Calculated properties

According to hybrid DFT (HSE06), SrFe2TiO6 (P4/mmm) has a highest spin magnetic moment among all atomic sites of 3.953 μ_B.

According to DFT (PBEsol), the indium copper oxide In₃Cu₅O₄ (C2/m) (remark: doubtful) has an E_f of -0.43 eV/atom.

At the optB86b-vdW level, Au (Im-3m) shows a mean atomic volume of 17.5 Å^3/atom. As measured, Au (Fm-3m) has a volume of 16.88 Å³/atom (293 K, diffraction).

At the SevenNet-l3i5 (machine-learned potential) level, Sr₂H₂ClBr (P4mm) (+4.5% shear strain between [110] and [001]) shows an E(ε) − E(0) of 2.790 meV atom⁻¹ and a shear stress component of 0.932 GPa.